First-principles data

With HSE06, we obtain for Mg2AuGaSe4 [I-42m, No. 121] a calculated largest eigenvalue gap in the neighborhood of the Fermi level of 1.885 eV and a calculated HOMO-LUMO gap of 1.885 eV.
Calculations on ScGeSbTe4 [P1] with HSE06 yield a calculated largest eigenvalue gap in the neighborhood of the Fermi level of 0.358 eV and a calculated HOMO-LUMO gap of 0.358 eV.
With HSE06, we obtain for Pb substituting for In in InGa2AlAs4 [P-42m] (1 in 4) a calculated largest eigenvalue gap in the neighborhood of the Fermi level of 0.933 eV and a calculated HOMO-LUMO gap of 0.000 eV.
Calculations on H_i^{0} in Ga6NP2As3 [C2, No. 5] (36-atom supercell) with HSE06 yield a calculated largest eigenvalue gap in the neighborhood of the Fermi level of 1.214 eV and a calculated HOMO-LUMO gap of 0.000 eV.
With r²SCAN+rVV10, we obtain for As_P in silver phosphate [P-1, No. 2] (1 out of 4) a calculated largest eigenvalue gap in the neighborhood of the Fermi level of 0.557 eV and a calculated HOMO-LUMO gap of 0.557 eV.
With PBEsol, we obtain for Na_Rb in rubidium triiodide [Pnma, No. 62] (1 out of 8) a calculated largest eigenvalue gap in the neighborhood of the Fermi level of 1.726 eV and a calculated HOMO-LUMO gap of 1.726 eV.
Calculations on V_S^{0} (site 2 of 6) in Cd4HgZnS6 [P3m1, No. 156] (36-atom supercell) with r2SCAN yield a calculated largest eigenvalue gap in the neighborhood of the Fermi level of 0.975 eV and a calculated HOMO-LUMO gap of 0.975 eV.
With AM05, we obtain for CsRbAg2ZrTe4 [P2, No. 3] a calculated largest eigenvalue gap in the neighborhood of the Fermi level of 1.488 eV and a calculated HOMO-LUMO gap of 1.488 eV.
Calculations on Se_Te^{0} (next to 1 Hf and 2 Zr) in HfZrSe3Te [Pm, No. 6] (24-atom supercell) with N12-SX yield a calculated largest eigenvalue gap in the neighborhood of the Fermi level of 0.354 eV and a calculated HOMO-LUMO gap of 0.354 eV.
With r2SCAN, we obtain for Hf_Ti in pyrochlore gadolinium titanate (1 out of 8) (remark: doubtful: the cells may differ in a second way, such as a distortion that only some of them made, so their differences needn't come from the stated change) a calculated largest eigenvalue gap in the neighborhood of the Fermi level of 3.281 eV and a calculated HOMO-LUMO gap of 3.281 eV. Experiment gives undoped Gd2Ti2O7 (cubic pyrochlore, Fd-3m) a band gap of 3.5 eV.
Calculations on Ti_V in Ag3VSe4 [Pmn2_1, No. 31] (1 out of 4) with HSE06 yield a calculated largest eigenvalue gap in the neighborhood of the Fermi level of 1.054 eV and a calculated HOMO-LUMO gap of 0.000 eV.
Calculations on Hg_Zn (next to 4 S) in CdZnSSe [P-4m2, No. 115] (1 out of 8) with PBEsol yield a calculated largest eigenvalue gap in the neighborhood of the Fermi level of 0.813 eV and a calculated HOMO-LUMO gap of 0.813 eV. When Cd0.5Zn0.5S0.5Se0.5 (wurtzite, P63mc) is measured, the band gap is 2.45 eV (film, 300 K, optical transmission).